We ran HSE06@PBE on tetragonal HfO2 (at a pressure of 4 GPa) and found that its calculated band gap is 6.42 eV. When HfO2 (phase not stated) at ambient pressure is measured, the band gap is 5.68 eV (approximate value).

When a nanosheet of MoW2S5Se is calculated with HSE06@PBE, the calculated band gap is 2.20 eV.

When rhombohedral ZnSiN2 (R3m, rhombohedral) (+1.6% equibiaxial strain in (0001), other strain components zero) is calculated with PBE0@PBE, the calculated band gap is 2.52 eV.

We ran GLLB-SC on rhombohedral Li2GeTeO6 (R3, rhombohedral) and found that its calculated band gap is 3.44 eV. In the lab, Li2GeTeO6 (R3) shows a band gap of 4.65 eV (powder, diffuse reflectance).

We ran PBEsol on trigonal LuYLa2O6 (P3m1, trigonal) (biaxially strained by -2.25% in the (0001) plane) and found that its calculated band gap is 4.13 eV.

When trigonal Zn3Mg3SSe5 (P3m1, trigonal) (in the unit cell of Cd3Zn3SSe5) is calculated with PBEsol, the calculated band gap is 1.54 eV.

When orthorhombic CrW2S6O3 (Cmmm, orthorhombic) is calculated with HSE06, the calculated band gap is 0.00 eV.

We ran HSE06@PBE on PtH4 (I41md) (-2% biaxial strain in the (001) plane) and found that its calculated band gap is 2.87 eV.